Calculated properties

Crystal, Space group, Theory, Remark, Net moment [μB/atom], observed
Ta8NbS, P4/nmm, r²SCAN+rVV10, -, 0.00, -
BaV2OF6, Cc, DFT (r2SCAN), -, 0.40, -
aluminum thiophosphate, P222, r²SCAN+rVV10, -, 0.00, -
Cu4Co5O9, Cm, r²SCAN+U, the magnetic order is undecided, 0.06, -
YNi2Ge2, I4/mmm, DFT (r2SCAN), -, 0.00, -
Nb2O2F3, C2/c, DFT (PBE), -, 0.00, -
Be(BF4)F, P212121, DFT (r2SCAN), -, 0.00, -
Li3Mn2ZnP3, Imm2, r²SCAN+rVV10, -, 0.00, -
YFeGe2, P21/m, DFT (r2SCAN), -, 0.00, -
CoMoCl6, C2, r²SCAN+U, the magnetic order is undecided, 0.12, -
KMnH3, P63/mmc, DFT (r2SCAN), -, 0.75, -
Mg2ZnP2, P2/m, LAK, -, 0.00, -
Rb2SnAs2, Ibam, hybrid DFT (HSE06), -, 0.00, -
LiClO4, Cc, r²SCAN+rVV10, -, 0.00, -
CuBS2, I-42d, DFT (r2SCAN), -, 0.00, -
TmYbPt6B2, P4mm, DFT (PBE), 4f moments left out, 0.03, -
distorted inverse spinel lithium copper vanadate, -, DFT (r2SCAN), -, 0.00, "saturation moment per atom 0.1643 μB (single crystal, in a saturating field, along c, 1.3 K, pulsed-field magnetisation)"
Mg10Ge2Sb2Te3, C2, DFT (PBE), -, 0.00, -
Nd2PdGe6, Amm2, DFT (r2SCAN), 4f moments left out, 0.00, -
Li3CaLa2Tl3, Amm2, DFT (r2SCAN), -, 0.00, -
La3SmAl2, Fmm2, DFT (r2SCAN), 4f moments left out, 0.00, -
AlSi2P5, P21, DFT (r2SCAN), -, 0.00, -
NaCdAs, Pnma, DFT (r2SCAN), -, 0.00, -
monoclinic lanthanum borate, -, DFT (PBE), -, 0.00, -
Zr5CuAs3, P63/mcm, DFT (r2SCAN), -, 0.00, -
K2BaI4, I-42d, r²SCAN+rVV10, -, 0.00, -
Cs2RhAsH6, P-3m1, DFT (r2SCAN), -, 0.00, -
LiMgGaH6, P2/c, DFT (r2SCAN), -, 0.00, -
Cs3(OH)3·2H2O, Imm2, r²SCAN+rVV10, -, 0.00, -
Na2CuPS4, I-42m, r²SCAN+rVV10, -, 0.00, -
Lu3SbF12, R3, DFT (r2SCAN), -, 0.00, -
GaPoI, R3m, r²SCAN+rVV10, -, 0.00, -